{"formula": "AlAgCo2", "sg": "P3m1, #156", "xc": "r2SCAN+rVV10", "density of states within about 0.2 eV of the Fermi level [states/eV per atom]": 0.432, "mean Fermi velocity [10⁵ m/s]": 4.293, "spin polarisation near the Fermi level [%]": -34.98, "largest spin moment on one atom [μB]": 2.084}
{"formula": "NaZrS2", "sg": "R-3m", "xc": "OFR2", "density of states within about 0.2 eV of the Fermi level [states/eV per atom]": 0.393, "mean Fermi velocity [10⁵ m/s]": 5.165}
{"formula": "RuRh2Ta", "sg": "P4/mmm, #123", "xc": "optB88-vdW", "density of states within about 0.2 eV of the Fermi level [states/eV per atom]": 0.813, "mean Fermi velocity [10⁵ m/s]": 4.654}
{"formula": "AgPt2LaSi2", "sg": "P-3m1, #164", "xc": "WC", "density of states within about 0.2 eV of the Fermi level [states/eV per atom]": 0.561}
{"formula": "CuSr", "sg": "R-3m, #166", "xc": "r2SCAN+SOC", "density of states within about 0.2 eV of the Fermi level [states/eV per atom]": 0.539, "mean Fermi velocity [10⁵ m/s]": 5.208}
{"formula": "Al3MgSr", "sg": "I-4m2, #119", "xc": "vdW-DF3-opt1", "density of states within about 0.2 eV of the Fermi level [states/eV per atom]": 0.271}
{"formula": "α-AuTi", "case": "shear strain of +2.25% between the [110] and [001] directions", "xc": "hybrid DFT (HSE06)", "density of states within about 0.2 eV of the Fermi level [states/eV per atom]": 0.387, "mean Fermi velocity [10⁵ m/s]": 5.579, "energy relative to the unstrained cell [meV/atom]": 2.549, "shear stress [GPa]": 2.264}
{"formula": "V2ZrB2", "sg": "I4/mmm, #139", "xc": "LDA+SOC", "density of states within about 0.2 eV of the Fermi level [states/eV per atom]": 0.526}
{"formula": "Mo2BSn", "sg": "P63/mmc, #194", "xc": "rev-vdW-DF2", "density of states within about 0.2 eV of the Fermi level [states/eV per atom]": 0.677}
{"formula": "Ti3S2Se4", "sg": "P-3m1, #164", "xc": "optB88-vdW", "density of states within about 0.2 eV of the Fermi level [states/eV per atom]": 0.311}
{"formula": "Mo2ReSSe5", "sg": "Cm", "case": "-0.8% biaxial strain in the (001) plane", "xc": "r2SCAN+D3(BJ)", "density of states within about 0.2 eV of the Fermi level [states/eV per atom]": 0.471, "energy relative to the unstrained cell [meV/atom]": 1.353, "mean in-plane stress, positive in tension [GPa]": -1.278}
{"formula": "NiCrO3", "sg": "R-3, #148", "xc": "PBEsol+SOC", "density of states within about 0.2 eV of the Fermi level [states/eV per atom]": 0.601, "largest spin moment on one atom [μB]": 1.767, "largest orbital moment on one atom, in size [μB]": 0.125}
{"formula": "Y2BaS3", "sg": "P-3m1, #164", "xc": "DFT-PBEsol", "density of states within about 0.2 eV of the Fermi level [states/eV per atom]": 0.370, "shear modulus (Hill average) [GPa]": 45.79, "Young's modulus (Hill average) [GPa]": 115.3, "elastic constant C11 [GPa]": 133.9, "elastic constant C12 [GPa]": 38.15, "elastic constant C13 [GPa]": 62.13}
{"formula": "GaHf2", "sg": "I4/mcm, #140", "xc": "r2SCAN+rVV10+SOC", "density of states within about 0.2 eV of the Fermi level [states/eV per atom]": 0.865}
{"formula": "hexagonal SnFe3", "case": "ε_[1-100] = +1%, uniaxial", "xc": "WC", "density of states within about 0.2 eV of the Fermi level [states/eV per atom]": 0.653, "spin polarisation near the Fermi level [%]": -2.67, "largest spin moment on one atom [μB]": 2.373, "measured": "unstrained SnFe3 (P63/mmc): ordered moment 2.27 μB (single crystal, for Fe, 2 K, SQUID saturation magnetisation per Fe)"}
{"formula": "CaCu3Si", "sg": "I4mm", "case": "on the lattice of CaPt3Si", "xc": "DFT (r2SCAN)", "density of states within about 0.2 eV of the Fermi level [states/eV per atom]": 0.470, "Drude plasma energy (mean over directions) [eV]": 5.484, "Drude plasma energy (in the basal plane) [eV]": 5.425, "Drude plasma energy (along c) [eV]": 5.600, "resistivity times mean free path, ρλ (mean over directions) [10⁻¹⁶ Ω m²]": 11.26, "resistivity times mean free path, ρλ (in the basal plane) [10⁻¹⁶ Ω m²]": 10.99}
{"formula": "In2Sc", "sg": "P6/mmm, #191", "xc": "optB88-vdW", "density of states within about 0.2 eV of the Fermi level [states/eV per atom]": 0.504, "mean Fermi velocity [10⁵ m/s]": 4.767}
{"formula": "PdCo2Mn", "sg": "P4mm, #99", "xc": "DFT-PBEsol", "density of states within about 0.2 eV of the Fermi level [states/eV per atom]": 0.781, "mean Fermi velocity [10⁵ m/s]": 2.954, "spin polarisation near the Fermi level [%]": -32.98, "shear modulus (Hill average) [GPa]": 80.93, "Young's modulus (Hill average) [GPa]": 212.7, "elastic constant C11 [GPa]": 307.4}
{"formula": "AlZn2Ag", "sg": "Pmmn, #59", "case": "constrained to the CuZn2Al lattice", "xc": "r2SCAN+rVV10", "density of states within about 0.2 eV of the Fermi level [states/eV per atom]": 0.192}
{"formula": "CuLaSr2", "sg": "P4mm, #99", "case": "constrained to the Ca2LaCu lattice", "xc": "PBEsol+SOC", "density of states within about 0.2 eV of the Fermi level [states/eV per atom]": 1.267}
{"formula": "TiSrSb", "sg": "I4/mmm, #139", "xc": "DFT (r2SCAN)", "density of states within about 0.2 eV of the Fermi level [states/eV per atom]": 0.964}
{"formula": "Al3PtRu2", "sg": "Cmmm, #65", "case": "pressure: 1.5 GPa", "xc": "SCAN", "density of states within about 0.2 eV of the Fermi level [states/eV per atom]": 0.243}
{"formula": "SnInV4C2", "sg": "P-6m2, #187", "xc": "DFT (r2SCAN)", "density of states within about 0.2 eV of the Fermi level [states/eV per atom]": 0.727}
{"formula": "HfNbC2", "sg": "R-3m", "case": "+2% biaxial strain in the (11-20) plane", "xc": "DFT-PBEsol", "remark": "doubtful: the average over energy may be far from the value at the Fermi level itself, and can even change the other way", "density of states within about 0.2 eV of the Fermi level [states/eV per atom]": 0.327}
{"formula": "Ga2Lu2La", "sg": "I4/mmm, #139", "xc": "DFT-PBEsol", "density of states within about 0.2 eV of the Fermi level [states/eV per atom]": 0.685, "shear modulus (Hill average) [GPa]": 34.16, "Young's modulus (Hill average) [GPa]": 86.63, "elastic constant C11 [GPa]": 86.27, "elastic constant C12 [GPa]": 52.48, "elastic constant C13 [GPa]": 39.72}
{"formula": "ZrPdSi2", "sg": "R-3m", "xc": "SG4", "density of states within about 0.2 eV of the Fermi level [states/eV per atom]": 0.264, "mean Fermi velocity [10⁵ m/s]": 5.280, "Drude plasma energy (mean over directions) [eV]": 3.754, "Drude plasma energy (in the basal plane) [eV]": 3.581, "Drude plasma energy (along c) [eV]": 4.078, "resistivity times mean free path, ρλ (mean over directions) [10⁻¹⁶ Ω m²]": 20.96}
{"formula": "CuAuAgSbTe4", "sg": "P222, #16", "xc": "r2SCAN+SOC", "density of states within about 0.2 eV of the Fermi level [states/eV per atom]": 0.594}
{"formula": "C15 V2Ta", "sg": "Fd-3m, #227", "xc": "DFT (r2SCAN)", "density of states within about 0.2 eV of the Fermi level [states/eV per atom]": 1.569}
{"formula": "AgAu5", "sg": "P-62m, #189", "case": "shear strain of +1.5% between the [0001] and [11-20] directions", "xc": "r2SCAN+SOC", "density of states within about 0.2 eV of the Fermi level [states/eV per atom]": 0.286}
{"formula": "SrAgPt2Sn", "sg": "I-4m2", "case": "on the lattice of SrMgPt2Sn", "xc": "DFT-PBEsol", "density of states within about 0.2 eV of the Fermi level [states/eV per atom]": 0.491, "Drude plasma energy (mean over directions) [eV]": 5.083, "Drude plasma energy (in the basal plane) [eV]": 5.219, "Drude plasma energy (along c) [eV]": 4.799, "resistivity times mean free path, ρλ (mean over directions) [10⁻¹⁶ Ω m²]": 13.53, "resistivity times mean free path, ρλ (in the basal plane) [10⁻¹⁶ Ω m²]": 12.74}
{"formula": "Ta2GaC MAX phase", "sg": "P63/mmc", "case": "+2.4% uniaxial strain along [1-100]", "xc": "OFR2", "density of states within about 0.2 eV of the Fermi level [states/eV per atom]": 0.407}
{"formula": "CuPd3", "sg": "P63/mmc, #194", "xc": "r2SCAN+rVV10", "density of states within about 0.2 eV of the Fermi level [states/eV per atom]": 1.056}